Computed values

Calculations on the (11-20) surface of ferroelectric LiTaO3 (R3c) (10.3 Å film) with PBEsol yield an ionization potential of 6.84 eV. Calculations on a Te substitutional on As (TeAs) in WZ AlAs (sublattice concentration 1/18) with PET-OMAD-S+D3(BJ) (machine-learned potential) yield a substitution energy E_sub of 0.20 eV. Calculations on Sr2AsH (#123) with PBEsol yield an average DOS within approximately ±0.4 eV of the Fermi level of 0.062 states/eV per atom. Calculations on Si2CGe (#156) with PET-OMAD-S (machine-learned potential) yield an atomic volume of 14.9 Å^3/atom. With PBE, we obtain for Zr substituting for Sr in SrAl4 (I4/mmm) (1 in 5) an average DOS within approximately ±0.4 eV of the Fermi level of 0.438 states/eV per atom. Calculations on the (0001) facet of β-Ge3N4 (6.2 Å slab) with HSE06 yield a calculated band gap of 2.16 eV. With LDA, we obtain for the (001) facet of body-centered cubic K (10.4 Å slab) a work function of 1.14 eV. When K (Im-3m) is measured, the work function is 2.3 eV. With PBE, we obtain for a neutral In vacancy (VIn) in YSc2InN4 (#12) (32 atoms/cell) a calculated largest energy gap near the Fermi level of 1.163 eV and a calculated HOMO-LUMO energy gap ΔE_HL of 0.000 eV. With r2SCAN, we obtain for the (100) surface of Th2CoN3 (Immm) (3.5 Å film) (remark: doubtful: it includes the strain energy of another functional's geometry) a surface energy σ of 1.52 J m⁻². Calculations on the (0001) facet of β-Si3N4 (#176) (7.3 Å slab) with MS2 (remark: doubtful: it includes the strain energy of another functional's geometry) yield a surface energy σ of 2.97 J m⁻². When Si3N4 (phase not stated) is measured, the mean surface energy is 1.8 J/m² (powder, clean, not oxidised). Calculations on Ga substituting for B (next to 1 N) in B2NP (R3m) (1 in 26) with r2SCAN yield a substitution energy E_sub of 4.49 eV. With PET-OMat-S (machine-learned potential), we obtain for a neutral S vacancy (VS) in a sheet of WS2 (supercell size: 36 atoms, chemical potential limit: S-rich) a formation enthalpy of 3.00 eV. With PBE, we obtain for a neutral Ge vacancy (next to 4 Si) in SnSi3Ge4 (Pmm2) (32-atom cell, from the pure elements) a formation enthalpy of 3.58 eV. Calculations on a neutral Ga antisite on the S site (GaS) in Ga4Se3S (#156) (in-plane strain: -2.4% biaxial, plane: (0001), cell size: 32 atoms, μ_i = μ_i(pure element)) with PBE+D4 (remark: doubtful: it includes the strain energy of another functional's geometry) yield a formation enthalpy of 3.41 eV. Calculations on a vanadium substitutional on W in WReO6 (#225) (sublattice concentration 1/4) with PBE (remark: doubtful: the cell isn't fully relaxed) yield an average DOS within approximately ±0.4 eV of the Fermi level of 0.152 states/eV per atom. Calculations on the (001) surface of HfPtSi (Pnma) (15.0 Å film) with MACE-MPA-0 (machine-learned potential) yield a surface energy σ of 2.09 J m⁻².